Calculated properties

At the PET-MAD-S 1.6 (machine-learned potential) level, AuZrGe₂ in P4/mmm (remark: without LO-TO splitting) shows a highest phonon wavenumber at q = 0 (without LO–TO splitting) of 215 1/cm.
At the HSE06 level, RhBa₂ in P-3m1 (remark: without LO-TO splitting) shows a highest phonon wavenumber at q = 0 (without LO–TO splitting) of 104 1/cm.
At the HSE06 level, CuNbO3 in C2/m (remark: without LO-TO splitting) shows a highest phonon wavenumber at q = 0 (without LO–TO splitting) of 926 1/cm.
At the PBEsol level, NaAuICl in R3m (remark: without LO-TO splitting) shows a highest phonon wavenumber at q = 0 (without LO–TO splitting) of 316 1/cm.
According to r2SCAN, SnSc₂ in I4/mmm (remark: without LO-TO splitting) has a highest phonon wavenumber at q = 0 (without LO–TO splitting) of 207 1/cm.
According to HSE06, Co₂MnMg in P4/mmm (ε_biax = -2.25% in the (001) plane) (remark: doubtful: it relaxed to a cell whose proportions differ from the given one's by over 8%; without LO-TO splitting) has a highest phonon wavenumber at q = 0 (without LO–TO splitting) of 254 1/cm.
At the r2SCAN level, InCuAu₂ in I4/mmm (remark: without LO-TO splitting) shows a highest phonon wavenumber at q = 0 (without LO–TO splitting) of 156 1/cm.
At the HSE06 level, Mg4SSe2Te in C2/m (remark: without LO-TO splitting) shows a highest phonon wavenumber at q = 0 (without LO–TO splitting) of 331 1/cm.
At the PBEsol level, Ca2LaTaO6 in R-3 (remark: without LO-TO splitting) shows a highest phonon wavenumber at q = 0 (without LO–TO splitting) of 752 1/cm.
According to PBEsol, AlNaGeO₄ in I-4 (remark: without LO-TO splitting) has a highest phonon wavenumber at q = 0 (without LO–TO splitting) of 858 1/cm.
According to PBEsol, Ta10AgAu in C2/m (remark: without LO-TO splitting) has a highest phonon wavenumber at q = 0 (without LO–TO splitting) of 184 1/cm.
According to r2SCAN, antiperovskite SnCa₃O in Pm-3m (ε_biax = +0.75% in the (111) plane) (remark: without LO-TO splitting) has a highest phonon wavenumber at q = 0 (without LO–TO splitting) of 292 1/cm.
According to HSE06, tetragonal zircon BiVO4 in I41/amd (remark: without LO-TO splitting) has a highest phonon wavenumber at q = 0 (without LO–TO splitting) of 904 1/cm. Experiment gives it a highest zone-centre phonon of 858 cm⁻¹ (Raman).
At the MACE-MPA-0 (machine-learned potential) level, Bi₂YLa in R-3m (ε_biax = -0.5% in the (10-10) plane) (remark: without LO-TO splitting) shows a highest phonon wavenumber at q = 0 (without LO–TO splitting) of 155 1/cm.
At the r2SCAN level, Ir₂Mn in Cmmm (remark: without LO-TO splitting) shows a highest phonon wavenumber at q = 0 (without LO–TO splitting) of 260 1/cm.
According to PBEsol, TiBaAs₂O₈ in P-3 (remark: without LO-TO splitting) has a highest phonon wavenumber at q = 0 (without LO–TO splitting) of 915 1/cm.
According to PBEsol, ZrTi2GeO8 in I-4 (on the lattice of Hf2ZrGeO8) (remark: without LO-TO splitting) has a highest phonon wavenumber at q = 0 (without LO–TO splitting) of 690 1/cm.
According to r2SCAN, Cs₂SCl₄IBr in I4mm (remark: without LO-TO splitting) has a highest phonon wavenumber at q = 0 (without LO–TO splitting) of 317 1/cm.
At the PET-OMat-S (machine-learned potential) level, MgNb2Rh3 in P4/mmm (remark: without LO-TO splitting) shows a highest phonon wavenumber at q = 0 (without LO–TO splitting) of 291 1/cm.
According to vdW-DF2, MgCs₂H₄ in I4/mmm (remark: without LO-TO splitting) has a highest phonon wavenumber at q = 0 (without LO–TO splitting) of 1008 1/cm.
According to PBEsol, CuGeSbTe in R3m (at the lattice parameters of CuGeAsTe) (remark: without LO-TO splitting) has a highest phonon wavenumber at q = 0 (without LO–TO splitting) of 265 1/cm.
At the MACE-MPA-0 (machine-learned potential) level, AuRuO₃ in Pmmm (remark: doubtful: it relaxed to a cell whose proportions differ from the given one's by over 8%; without LO-TO splitting) shows a highest phonon wavenumber at q = 0 (without LO–TO splitting) of 722 1/cm.
According to HSE06, YRbS₂ in P6₃/mmc (ε_biax = +0.75% in the (10-10) plane) (remark: without LO-TO splitting) has a highest phonon wavenumber at q = 0 (without LO–TO splitting) of 313 1/cm.
According to PBEsol, In₄NP₂As in R3m (remark: without LO-TO splitting) has a highest phonon wavenumber at q = 0 (without LO–TO splitting) of 488 1/cm.
At the PBEsol level, GaB2N2P in I-4m2 (remark: without LO-TO splitting) shows a highest phonon wavenumber at q = 0 (without LO–TO splitting) of 926 1/cm.
At the BEEF-vdW level, BaCu2Te2 in P-3m1 (remark: without LO-TO splitting) shows a highest phonon wavenumber at q = 0 (without LO–TO splitting) of 129 1/cm.
At the PET-MAD-S 1.6 (machine-learned potential) level, BiAlF6 in R-3 (at 8 GPa) (remark: without LO-TO splitting) shows a highest phonon wavenumber at q = 0 (without LO–TO splitting) of 614 1/cm.
At the PBEsol level, Re₃Si in Pm-3n (remark: without LO-TO splitting) shows a highest phonon wavenumber at q = 0 (without LO–TO splitting) of 303 1/cm.
According to PBEsol, rock salt BaTe in Fm-3m (ε_biax = +3% in the (110) plane) (remark: without LO-TO splitting) has a highest phonon wavenumber at q = 0 (without LO–TO splitting) of 96 1/cm.
At the r²SCAN+D3(BJ) level, double perovskite Ba2YSbO6 in Fm-3m (remark: without LO-TO splitting) shows a highest phonon wavenumber at q = 0 (without LO–TO splitting) of 770 1/cm.
At the PBEsol level, Pd₂Fe₂Cr in I4/mmm (at a pressure of 3 GPa) (remark: doubtful; without LO-TO splitting) shows a highest phonon wavenumber at q = 0 (without LO–TO splitting) of 256 1/cm.
At the PBEsol level, HfZrNbN3 in P-6m2 (remark: without LO-TO splitting) shows a highest phonon wavenumber at q = 0 (without LO–TO splitting) of 652 1/cm.